barium ditelluride (I4/mcm, tetragonal) by Boltzmann equation in r2SCAN → wave-like tunneling fraction of the lattice thermal conductivity at 300 K calculated with r2SCAN 7.00 %, κL,max/κL,min at 300 K (r2SCAN, BTE) 1.02, 300 K lattice thermal conductivity (LTC) in the lowest-κ direction from r2SCAN Boltzmann transport calculations 1.39 W m⁻¹ K⁻¹, mode-averaged phonon linewidth normalized by frequency at 300 K with the r2SCAN meta-GGA 2.7 %, Tr(κL)/3 at 300 K from DFT (r2SCAN) and the Boltzmann transport equation 1.41 W m⁻¹ K⁻¹
inverse perovskite Ba3GeO (Pnma, orthorhombic) by Boltzmann equation in r2SCAN → wave-like tunneling fraction of the lattice thermal conductivity at 300 K calculated with r2SCAN 22.19 %, κL,max/κL,min at 300 K (r2SCAN, BTE) 1.09, 300 K lattice thermal conductivity (LTC) in the lowest-κ direction from r2SCAN Boltzmann transport calculations 1.06 W m⁻¹ K⁻¹, mode-averaged phonon linewidth normalized by frequency at 300 K with the r2SCAN meta-GGA 5.5 %, Tr(κL)/3 at 300 K from DFT (r2SCAN) and the Boltzmann transport equation 1.11 W m⁻¹ K⁻¹; vs measured: thermal conductivity 0.77 W/(m K) (polycrystal, 80.4% dense, 300 K, less the electrons' part, laser flash)
polar orthorhombic hafnium oxide (Pca21, orthorhombic) by Boltzmann equation in r2SCAN → wave-like tunneling fraction of the lattice thermal conductivity at 300 K calculated with r2SCAN 3.39 %, κL,max/κL,min at 300 K (r2SCAN, BTE) 1.20, 300 K lattice thermal conductivity (LTC) in the lowest-κ direction from r2SCAN Boltzmann transport calculations 10.26 W m⁻¹ K⁻¹, mode-averaged phonon linewidth normalized by frequency at 300 K with the r2SCAN meta-GGA 1.7 %, Tr(κL)/3 at 300 K from DFT (r2SCAN) and the Boltzmann transport equation 11.02 W m⁻¹ K⁻¹; vs measured: HfO2 (phase not stated): thermal conductivity 1.7 W/(m K) (typical insulator ceramic)
GaNd3O6 (Cmc21, orthorhombic) by Boltzmann equation in r2SCAN → wave-like tunneling fraction of the lattice thermal conductivity at 300 K calculated with r2SCAN 7.52 %, κL,max/κL,min at 300 K (r2SCAN, BTE) 1.55, 300 K lattice thermal conductivity (LTC) in the lowest-κ direction from r2SCAN Boltzmann transport calculations 3.77 W m⁻¹ K⁻¹, mode-averaged phonon linewidth normalized by frequency at 300 K with the r2SCAN meta-GGA 2.1 %, Tr(κL)/3 at 300 K from DFT (r2SCAN) and the Boltzmann transport equation 4.68 W m⁻¹ K⁻¹
CdMg2TeSe2 (Cmc21, orthorhombic) by Boltzmann equation in r2SCAN → wave-like tunneling fraction of the lattice thermal conductivity at 300 K calculated with r2SCAN 1.77 %, κL,max/κL,min at 300 K (r2SCAN, BTE) 1.32, 300 K lattice thermal conductivity (LTC) in the lowest-κ direction from r2SCAN Boltzmann transport calculations 4.23 W m⁻¹ K⁻¹, mode-averaged phonon linewidth normalized by frequency at 300 K with the r2SCAN meta-GGA 1.1 %, Tr(κL)/3 at 300 K from DFT (r2SCAN) and the Boltzmann transport equation 4.84 W m⁻¹ K⁻¹
Al5Sb3Te3 (Pmm2, orthorhombic) by Boltzmann equation in r2SCAN → wave-like tunneling fraction of the lattice thermal conductivity at 300 K calculated with r2SCAN 0.63 %, κL,max/κL,min at 300 K (r2SCAN, BTE) 2.46, 300 K lattice thermal conductivity (LTC) in the lowest-κ direction from r2SCAN Boltzmann transport calculations 5.46 W m⁻¹ K⁻¹, mode-averaged phonon linewidth normalized by frequency at 300 K with the r2SCAN meta-GGA 0.4 %, Tr(κL)/3 at 300 K from DFT (r2SCAN) and the Boltzmann transport equation 8.72 W m⁻¹ K⁻¹
Ta4CaO10 (P1, triclinic) by Boltzmann equation in r2SCAN → wave-like tunneling fraction of the lattice thermal conductivity at 300 K calculated with r2SCAN 8.73 %, κL,max/κL,min at 300 K (r2SCAN, BTE) 1.26, 300 K lattice thermal conductivity (LTC) in the lowest-κ direction from r2SCAN Boltzmann transport calculations 3.92 W m⁻¹ K⁻¹, mode-averaged phonon linewidth normalized by frequency at 300 K with the r2SCAN meta-GGA 2.0 %, Tr(κL)/3 at 300 K from DFT (r2SCAN) and the Boltzmann transport equation 4.48 W m⁻¹ K⁻¹
Cu6TaNbS8 (P-4m2) by Boltzmann equation in r2SCAN → wave-like tunneling fraction of the lattice thermal conductivity at 300 K calculated with r2SCAN 2.80 %, κL,max/κL,min at 300 K (r2SCAN, BTE) 1.03, 300 K lattice thermal conductivity (LTC) in the lowest-κ direction from r2SCAN Boltzmann transport calculations 4.04 W m⁻¹ K⁻¹, mode-averaged phonon linewidth normalized by frequency at 300 K with the r2SCAN meta-GGA 2.3 %, Tr(κL)/3 at 300 K from DFT (r2SCAN) and the Boltzmann transport equation 4.07 W m⁻¹ K⁻¹
monoclinic ScSr2SbO6 by Boltzmann equation in r2SCAN → wave-like tunneling fraction of the lattice thermal conductivity at 300 K calculated with r2SCAN 15 %, κL,max/κL,min at 300 K (r2SCAN, BTE) 1.20, 300 K lattice thermal conductivity (LTC) in the lowest-κ direction from r2SCAN Boltzmann transport calculations 3.16 W m⁻¹ K⁻¹, mode-averaged phonon linewidth normalized by frequency at 300 K with the r2SCAN meta-GGA 2.5 %, Tr(κL)/3 at 300 K from DFT (r2SCAN) and the Boltzmann transport equation 3.41 W m⁻¹ K⁻¹
EuLi2SiS4 (I-42m, tetragonal) by Boltzmann equation in r2SCAN → wave-like tunneling fraction of the lattice thermal conductivity at 300 K calculated with r2SCAN 5.04 %, mode-averaged phonon linewidth normalized by frequency at 300 K with the r2SCAN meta-GGA 1.9 %
SrCaCoN2 (C2/m) by Boltzmann equation in r2SCAN → wave-like tunneling fraction of the lattice thermal conductivity at 300 K calculated with r2SCAN 2.81 %, mode-averaged phonon linewidth normalized by frequency at 300 K with the r2SCAN meta-GGA 2.1 %
Zn2Na2O3 (P43212, tetragonal) by Boltzmann equation in r2SCAN → wave-like tunneling fraction of the lattice thermal conductivity at 300 K calculated with r2SCAN 17 %, κL,max/κL,min at 300 K (r2SCAN, BTE) 1.03, 300 K lattice thermal conductivity (LTC) in the lowest-κ direction from r2SCAN Boltzmann transport calculations 3.57 W m⁻¹ K⁻¹, mode-averaged phonon linewidth normalized by frequency at 300 K with the r2SCAN meta-GGA 3.5 %, Tr(κL)/3 at 300 K from DFT (r2SCAN) and the Boltzmann transport equation 3.65 W m⁻¹ K⁻¹